Calculated properties

When BaS (Fm-3m) is measured, the bulk modulus is 55.1 GPa (diamond-anvil powder XRD). rock-salt BaS (Fm-3m, No. 225) was studied in DFT-r2SCAN, where its incompressibility equals 45 GPa. anti-K2NiF4-type Ca4P2O was studied in r2SCAN+rVV10, where its G-modulus equals 50 GPa and its E-modulus equals 120 GPa. Within DFT-r2SCAN, CsPd9Te4 (I4/mcm, No. 140) is found to have a D_calc of 9.52 g/cc, a signed distance to the hull of all other phases (positive above) of 146 meV per atom, a cohesive energy of the solid of 3.60 eV per atom and a DOS at E_F of 0.74 per eV per atom. Within DFT-r2SCAN, AgCu3Al4O8 (R-3m) is found to have a magnetization M of 0.00 Bohr magnetons per atom. Rb2Pd2S3 (Fmmm, No. 69) was studied in r2SCAN+rVV10, where its D_calc equals 4.50 g/cc, its signed distance to the hull of all other phases (positive above) equals 9 meV per atom and its cohesive energy of the solid equals 3.75 eV per atom. Within DFT (LDA), the (151) facet of AcSnGe (Cmcm, No. 63) is found to have a γ_surf of 0.73 J m-2. Within DD-r2SCANH, Rb3Nd3SeS5 (P63, No. 173) (remark: 4f levels left out) is found to have a DD-r²SCANH direct–fundamental gap difference E_g,dir − E_g of 0.33 eV. When Ca3WO6 (P21/c) is measured, the static permittivity is 15.3 (polycrystal, microwave dielectric measurement). Ca3WO6 (R3, No. 146) was studied in r2SCAN+U, where its static relative permittivity equals 15.2. Within DFT-r2SCAN, Pb2Lu11Y11O36 (Pm, No. 6) is found to have a calculated band gap E_g of 1.26 eV. Sr4Bi6O19 (I23, No. 197) was studied in r2SCAN+rVV10, where its incompressibility equals 48 GPa. Within DFT-r2SCAN, Cu2Al3 (P-3m1, No. 164) (elements: metals) is found to have a lowest E_f (antisite pair) of 1.30 eV. K8Sr8BiV7O32 (P1, No. 1) was studied in DFT-r2SCAN, where its incompressibility equals 57 GPa. TaNbO5 (P-1) was studied in r2SCAN+rVV10, where its G-modulus equals 71 GPa and its E-modulus equals 181 GPa. K8Zn4Ge4O15 (P21, No. 4) was studied in DFT-r2SCAN, where its average volume per atom equals 15.3 Å³/atom. Sr3NTe (Pm-3m, No. 221) was studied in DFT-r2SCAN, where its average volume per atom equals 28.1 Å³/atom. The (0001) facet of NiPt3 (P63/mmc, No. 194) (slab: large) was studied in DFT-r2SCAN, where its H2O adsorption energy (r2SCAN) equals -0.28 eV. TlGeCl3 (Pna21, No. 33) (carriers: holes) was studied in DFT-HSE06, where its hole mass m_h along the lowest-mass direction with the HSE06 hybrid functional equals 0.41 m₀, its largest principal hole effective mass (HSE06) equals 0.92 m₀, its assured hole DOS mass m_dh calculated with the HSE06 hybrid functional equals 0.60 m₀, its HSE06 hole complexity factor equals 1.0, its assured p-type complexity factor at the HSE06 level equals 1.0 and its min[E_VB1(k) − E_VB2(k)] for the top two valence bands near the VBM (HSE06) equals 0.58 eV. A neutral vacant Ge site (VGe) in Ta2GeC (P63/mmc, No. 194) was studied in DFT-r2SCAN, where its total magnetic moment difference (cell with one vacancy minus perfect cell) equals 0.00 μ_B. Within DFT-r2SCAN, CuGePSe (Pca21, No. 29) is found to have a magnetization M of 0.00 Bohr magnetons per atom. SrMg2As2 (P-3m1, No. 164) was studied in HSE06 with spin-orbit coupling where it matters, at 300 K, where its valence-band DOS effective mass m_d* from HSE06 equals 0.81 m₀. Within r2SCAN+rVV10, TmBiS3 (P213, No. 198) is found to have a D_calc of 6.13 g/cc and a signed distance to the hull of all other phases (positive above) of 67 meV per atom. Within G0W0 with the Bethe-Salpeter equation (from r2SCAN), Ge6Si6PoS23 (P1, No. 1) is found to have a calculated G0W0+BSE optical gap of 2.55 eV and a calculated exciton binding energy E_b accounted for in the optical band gap of 0.45 eV. Within r2SCAN+rVV10, the (001) surface of Hg3Cd8TcTe8Se4 (Cm) is found to have a γ_surf of 0.42 J m-2. PdRuIr2Te8 (P-1) was studied in r2SCAN+rVV10, where its G-modulus equals 57 GPa and its E-modulus equals 145 GPa. Al5Si4C4N5 (P3m1) was studied in r2SCAN+rVV10, where its average volume per atom equals 10.4 Å³/atom. Within DFT-r2SCAN, KBaZrTaO6 (F-43m, No. 216) is found to have a magnetization M of 0.00 Bohr magnetons per atom. Within DFT-r2SCAN, Cs2WO4 (Pnma, No. 62) is found to have a D_calc of 5.19 g/cc, a signed distance to the hull of all other phases (positive above) of -139 meV per atom and a cohesive energy of the solid of 5.33 eV per atom. Zr5In12Sn3 (I4/m, No. 87) was studied in DFT-r2SCAN, where its magnetization M equals 0.00 Bohr magnetons per atom. Within DFT-r2SCAN, Sc2Zr2GeSi2Se (Cmcm, No. 63) is found to have a G-modulus of 70 GPa and an E-modulus of 174 GPa. The (210) facet of Mg2PtGa (F-43m, No. 216) was studied in DFT-r2SCAN (remark: perhaps lowered by a distortion), where its γ_surf equals 0.67 J m-2. Within DFT-r2SCAN, Pb2WO5 (C2/m, No. 12) is found to have a G-modulus of 16 GPa and an E-modulus of 42 GPa. In the lab, TiO2 (I41/amd) shows a formation enthalpy of -938.7 kJ/mol (anatase, 298 K). anatase (TiO2) was studied in DFT-r2SCAN, where its formation energy equals -3.33 eV per atom.